First-principles data

crystal, symmetry, case, functional, remark, result, experiment
InZn2Au2, P4/mbm, -, r²SCAN+SOC, -, density of states within about 0.2 eV of the Fermi level 0.275 states/eV per atom, -
PtMg2SrGe(100) surface, I4mm, 6.6-Å-thick slab, r²SCAN, -, density of states within about 0.2 eV of the Fermi level 0.529 states/eV per atom, -
MoTi3C3(001) surface, Cmcm, 4.3-Å-thick slab, r²SCAN, doubtful, density of states within about 0.2 eV of the Fermi level 0.168 states/eV per atom, -
GaSc3, -, "film with its surfaces parallel to the (10-10) planes, around 11 angstroms thick, outermost scandium swapped out for magnesium", r²SCAN, -, density of states within about 0.2 eV of the Fermi level 0.976 states/eV per atom, -
AuZr2C(100) surface, Cmcm, 4.9-Å-thick slab, HISS, -, density of states within about 0.2 eV of the Fermi level 0.387 states/eV per atom, -
NbVB, I4/mmm, "(001) surface, 13.0 Å film", WC, -, density of states within about 0.2 eV of the Fermi level 0.773 states/eV per atom, -
PtRu2Ti3, P4/mmm, -, PBEsol, -, density of states within about 0.2 eV of the Fermi level 0.926 states/eV per atom, -
Tb2Co2Al, Immm, -, PBEsol, -, density of states within about 0.2 eV of the Fermi level 3.139 states/eV per atom; spin polarisation near the Fermi level -77.26 %; largest spin moment on one atom 5.933 μB, "ordered moment 8.86 μB (polycrystal, for Tb, 2 K, neutron diffraction)"
RhSb(001) surface, Pnma, 15.8-Å-thick slab, LDA, -, density of states within about 0.2 eV of the Fermi level 0.430 states/eV per atom, -
Cu3Si2(10-11) surface, R-3m, 6.9-Å-thick slab, HISS, -, density of states within about 0.2 eV of the Fermi level 0.290 states/eV per atom, -
HfCuSi2, -, "(100) film, about 7 Å thick, with Ag for the outermost Cu", PBEsol, -, density of states within about 0.2 eV of the Fermi level 0.547 states/eV per atom, -
Ru2WTi3, -, "film with its surfaces parallel to the (110) planes, around 9 angstroms thick, outermost ruthenium swapped out for platinum", MS-B86bl, -, density of states within about 0.2 eV of the Fermi level 0.970 states/eV per atom, -
Cu2AgAu(110) surface, Pmmm, 4.4-Å-thick slab, r²SCAN, -, density of states within about 0.2 eV of the Fermi level 0.274 states/eV per atom, -
CuRhMg4(100) surface, I422, 12.6-Å-thick slab, PBEsol, -, density of states within about 0.2 eV of the Fermi level 0.446 states/eV per atom, -
Al2Co3Si(110) surface, P4/mmm, 5.9-Å-thick slab, r²SCAN, -, density of states within about 0.2 eV of the Fermi level 0.515 states/eV per atom, -
VCl3 (vanadium(III) chloride), P-31m, "two-dimensional crystal, 2 ML", PBEsol+SOC, -, "density of states within about 0.2 eV of the Fermi level 1.051 states/eV per atom; largest spin moment on one atom 1.868 μB; largest orbital moment on one atom, in size 0.064 μB", -